Computed values

PBEsol gives ordered Sn₀.₇₅Ge₀.₂₅O₂ (P2, no. 3) a lattice parameter along the a axis of 4.652 Å, a unit-cell edge length b of 5.654 Å, a c lattice constant of 5.142 Å, a volumetric mass density of 6.839 g/cc, a mean nearest-neighbour (NN) spacing of 1.964 Å and a conventional-cell β of 91.34 degrees. r²SCAN predicts that Co₃Pt₂Cu₃ (P4mm, no. 99) has a calculated energy band gap of 0.00 eV. PBE0 gives tetragonal PbTiO₃ a calculated energy band gap of 3.97 eV. PBEsol predicts that Ba2ZnGe2O7 (P-421m) has a hole eff. mass (directional harmonic avg.) of 3.038 m₀. r²SCAN predicts that α-Zr (applied [0001]–[11̄00] shear of +1.12%) has a calculated energy band gap of 0.00 eV. Experiment gives unstrained Zr (P63/mmc) a band gap of 0 eV (a metal, no gap). PBEsol gives CoSbS (P2₁3, no. 198) (biaxially strained by -2.4% in the (001) plane, cell otherwise fixed) a mean nearest-neighbour (NN) spacing of 2.303 Å, a shortest S–X distance (X in the first shell) of 2.230 Å and a longest center-to-vertex distance in the S coordination polyhedron of 2.500 Å. r²SCAN gives SnSi₂Ge₃ (Cc, no. 9) (biaxially strained by +1.5% in the (001) plane, cell otherwise fixed) a CBM effective mass of 0.13 m₀. PBEsol predicts that PtNiSi (F-43m) has a D(E) averaged from about 0.2 eV below to about 0.2 eV above EF of 0.598 states/eV per atom and an average Fermi velocity of 6.752 10⁵ m/s. PBEsol gives CaLaAlO₄ (I4mm, no. 107) a hole eff. mass (directional harmonic avg.) of 1.385 m₀. optB88-vdW predicts that CdGe₂Cl₆ (P3̄m1, no. 164) has a calculated smallest direct gap of 2.720 eV. r²SCAN gives ordered Ba₀.₅Ca₀.₅TiO₃ (P4/mmm, no. 123) (ε_biax = +3% in the (110) plane) a CBM effective mass of 0.64 m₀. PBE+U predicts that KCr7O12 (R-3) has a V/N of 10.3 Å³ per atom. LDA gives CdZn3Se4 (P-43m) a CBM effective mass of 0.07 m₀. PBE+D4 predicts that Ga₂AlAs₃ (Imm2, no. 44) (+2% [010] uniaxial strain) has a V/N of 23.0 Å³ per atom. BLYP gives Ta₂O₅ (Cm, no. 8) a V/N of 13.6 Å³ per atom. In experiments on Ta2O5 (Pmmm), the volume is 12.73 Å³/atom (diffraction). PBE+D3(BJ) predicts that Ga8TeSe7 (P3m1) (-2.4% biaxial strain in the (0001) plane) has a calculated smallest direct gap of 0.568 eV. HSE06 predicts that Li₃N (P6/mmm, no. 191) has a calculated energy band gap of 2.04 eV. Experiment gives Li3N (P6/mmm) a band gap of 2.2 eV (300 K). rev-vdW-DF2 predicts that ordered Si₃.₅Ge₀.₅C₃ (R3m, no. 160) (at p = 2 GPa) has a V/N of 11.8 Å³ per atom. CHGNet 0.3.0 (machine-learned potential) gives cinnabar-type CdTe (P3121) (+3% biaxial strain in the (10-10) plane) an energy difference ΔE with respect to the unstrained lattice of 6.204 meV per atom and a ⟨σ∥⟩ (tension positive) of 1.080 GPa. MACE-MPA-0+D3(BJ) (machine-learned potential) predicts that YLuTa2O8 (P2) (-1.2% biaxial strain in the (010) plane) has an energy difference ΔE with respect to the unstrained lattice of 3.615 meV per atom and a ⟨σ∥⟩ (tension positive) of -4.022 GPa. r²SCAN+D4 predicts that chalcopyrite AgInSe₂ (I4̄2d, no. 122) has a calculated smallest direct gap of 0.407 eV. Measurements on it find a band gap of 1.18 eV. PBE+D3(BJ) predicts that SnVS₂Se₂ (P3̄m1, no. 164) has a magnetic moment of 0.17 μB/atom. PBE0@PBE predicts that GaAlO3 (R3c) (+2.4% biaxial strain in the (0001) plane, other dimensions held) has a calculated energy band gap of 5.83 eV. Experiment gives GaAlO3 (alloy, R-3c) a band gap of 6.45 eV (film, XPS energy-loss onset). PET-OMAD-S (machine-learned potential) gives InAl2P3 (I-4m2) (on the lattice of InAl2As3) an elastic stiffness c44 of 43.11 GPa, a Poisson's ratio (Voigt–Reuss–Hill average) of 0.198, a polycrystalline longitudinal elastic wave velocity vl of 5.641 km/s, a polycrystalline shear wave velocity of 3.464 km/s and a Debye characteristic temperature from elastic data of 391.6 K. PET-OMAD-S (machine-learned potential) gives Li₂TiWO₆ (R3, no. 146) (-1.5% [0001] uniaxial strain) an energy difference ΔE with respect to the unstrained lattice of 1.404 meV per atom and a σ (uniaxial, tension positive) of -3.018 GPa. HSE06@PBE predicts that BiI₃ (P3̄, no. 147) (ε_biax = +1.2% in the (0001) plane) has a calculated smallest direct gap of 3.092 eV. When unstrained BiI3 (R-3) is measured, the smallest direct gap is 1.96 eV (single crystal, spectroscopic ellipsometry). r²SCAN predicts that Mg₂Pt (P6₂22, no. 180) (ε_biax = +2% in the (101̄0) plane) has a D(E) averaged from about 0.4 eV below to about 0.4 eV above EF of 0.342 states/eV per atom, an energy difference ΔE with respect to the unstrained lattice of 7.114 meV per atom and a ⟨σ∥⟩ (tension positive) of 3.012 GPa. PBE predicts that K₇CrSb₄ (Pmn2₁, no. 31) has a V/N of 39.1 Å³ per atom. HSE06@PBE predicts that a sheet of WMoSe3Te (+0.75% uniaxial strain in its plane, at right angles to a shortest lattice vector) has a calculated smallest direct gap of 1.788 eV. HSE06 gives a two-dimensional (2D) nanosheet of WReS₄ a calculated energy band gap of 0.00 eV. optB86b-vdW predicts that AlB2P3 (Cmcm) (at 8 GPa) has a calculated energy band gap of 0.00 eV. PBE+D3(BJ) predicts that MgZn6O7 (Imm2) (+3% biaxial strain in the (001) plane) has a V/N of 12.2 Å³ per atom.